Calculated properties

CuAu-ordered copper aluminium disulphide
functional: HSE06 hybrid DFT
calculated min. direct gap: 2.801 eV
observed: CuAlS2 (chalcopyrite, I-42d): band gap = 3.49 eV (300 K, direct, electroreflectance)

PbBaTeO6 (space group P312, No. 149)
functional: HSE06 hybrid DFT
average volume per atom: 17 Å^3/atom

CS2 (space group P63/mmc)
functional: PET-OMAD-S (machine-learned potential)
remark: doubtful: it includes the strain energy of another functional's geometry
ΔH_f: 1.6 eV/atom

Pt3SnS8 (space group C2/m, No. 12), -1.2% biaxial strain in the (100) plane
functional: DFT-LDA
average electron effective mass: 0.40 m₀

BaCaTaNbO6 (space group F-43m), +2% uniaxial strain along [001]
functional: DFT (PBEsol)
average volume per atom: 13 Å^3/atom

Pb2AuPt (space group P-3m1, No. 164)
functional: RPA@r2SCAN
ΔH_f: -0.1 eV/atom

orthorhombic AgCNS
functional: DD-r2SCANH
calculated min. direct gap: 4.515 eV
median of the optical transition energies: 8.768 eV

C18H14O2Se2 (space group P-1, No. 2), -1.5% biaxial strain in the (010) plane
functional: rVV10
remark: doubtful
directional harmonic mean hole mass ⟨1/m_h*⟩⁻¹: 1.216 m₀

TlZn2Y2 (space group P4/mbm, No. 127)
functional: r2SCAN meta-GGA
remark: doubtful
density of states within about 0.2 eV of the Fermi energy: 0.586 states/eV per atom

CrWSi4C6 (space group P3m1, No. 156), +2.4% biaxial strain in the (0001) plane, other dimensions held
functional: r2SCAN meta-GGA
density of states within about 0.4 eV of the Fermi energy: 0.188 states/eV per atom
DOS spin polarization near E_F: 19.23 %
largest local spin magnetic moment μ_spin: 2.313 μ_B
energy relative to the unstrained structure: 21.00 meV atom⁻¹
average in-plane stress (σ_xx + σ_yy)/2 (tensile > 0): 12.24 GPa

Hg2PdCs2Cl8 (space group C2/m, No. 12)
functional: SCAN
remark: doubtful: it includes the strain energy of another functional's geometry
ΔH_f: -1.3 eV/atom

CoPdSn2 (space group P-3m1)
functional: PET-OMat-S (machine-learned potential)
bulk modulus K: 109 GPa

VHfS4 (space group C2/m, No. 12)
functional: r2SCAN+D3(BJ)
net magnetic moment μ: 0.2 μ_B/atom

CeRbS2 (space group R-3m, No. 166)
functional: mTASK
net magnetic moment μ: 0.3 μ_B/atom

CaSO4 (space group I41/a)
functional: r2SCAN meta-GGA
ΔH_f: -2.4 eV/atom
observed: CaSO4 (Cmcm): formation enthalpy = -1432.7 kJ/mol (298 K)

ZrSe2 (zirconium(IV) selenide), atomically thin sheet
functional: DFT-LDA
ionisation energy: 5.7 eV

Se2I (space group C2/m, No. 12)
functional: SevenNet-l3i5+D3(BJ) (machine-learned potential)
average volume per atom: 28 Å^3/atom

In2GaAlN4 (space group Amm2)
functional: DFT (PBEsol)
calculated min. direct gap: 0.686 eV

WGa3Sc3O12 (space group R3, No. 146)
functional: DFT (PBEsol)
remark: doubtful
directional harmonic mean hole mass ⟨1/m_h*⟩⁻¹: 2.707 m₀

spinel cadmium indium oxide, at 4 GPa
functional: optB88-vdW
directional harmonic mean hole mass ⟨1/m_h*⟩⁻¹: 2.523 m₀

GeS2 (germanium disulphide) (space group Pa-3, No. 205)
functional: HSE06+D3(BJ)
remark: doubtful: it includes the strain energy of another functional's geometry
ΔH_f: -0.1 eV/atom
observed: GeS2 (phase not stated): formation enthalpy = -125.4 kJ/mol (298 K)

Zn4CoTi5 (space group P4/mmm, No. 123)
functional: DFT (PBEsol)
bulk modulus K: 137 GPa

CrPt4CoP (space group P4/mmm)
functional: DFT (PBEsol)
remark: doubtful
ΔH_f: -0.2 eV/atom

InGa2B2P5 (space group R3m)
functional: MACE-MPA-0 (machine-learned potential)
average volume per atom: 18 Å^3/atom

Hg3STe2 (space group Imm2, No. 44)
functional: PET-OMat-S (machine-learned potential)
ΔH_f: -0.1 eV/atom

Hf4InC2Sb (space group P-6m2), at 2.5 GPa
functional: r2SCAN-L
average volume per atom: 17 Å^3/atom

CH3SiNO (space group Pnma, No. 62), at 4 GPa
functional: G0W0+BSE
exciton binding energy (lowest direct state): 1.778 eV
E_X (lowest bright state): 7.238 eV
RI at 589 nm (incl. excitons): 1.713

Sn3Cu7Co2 (space group Imm2, No. 44)
functional: HISS
calculated electronic band gap: 0.0 eV

orthorhombic molybdenum monoboride, +0.5% biaxial strain in the (100) plane
functional: r2SCAN meta-GGA
cell parameter a: 3.135 angstrom
lattice parameter b: 8.538 angstrom
c-axis length: 3.099 angstrom
mass density: 8.550 g/cm^3
average nearest-neighbour interatomic distance: 2.087 angstrom
shortest bond length from B to its first coordination sphere: 1.854 angstrom
observed: MoB (Cmcm): a = 3.142, b = 8.496, c = 3.072 Å (on the paper's own axes); unstrained MoB (β, Cmcm): density = 8.4 g/cm³

Pb3CdTe4 (space group R-3m), -1.2% biaxial strain in the (0001) plane
functional: r2SCAN meta-GGA
average electron effective mass: 0.18 m₀

InZnPd4Sc2 (space group R-3m, No. 166)
functional: r2SCAN meta-GGA
cell parameter a: 4.548 angstrom
c-axis length: 22.36 angstrom
mass density: 8.655 g/cm^3
average nearest-neighbour interatomic distance: 2.716 angstrom
shortest bond length from Zn to its first coordination sphere: 2.695 angstrom
d_max from Zn to its first coordination shell: 2.769 angstrom

CoFe2Mn3 (space group Pm, No. 6)
functional: r2SCAN meta-GGA
density of states within about 0.2 eV of the Fermi energy: 0.575 states/eV per atom
DOS spin polarization near E_F: -47.16 %
largest local spin magnetic moment μ_spin: 3.550 μ_B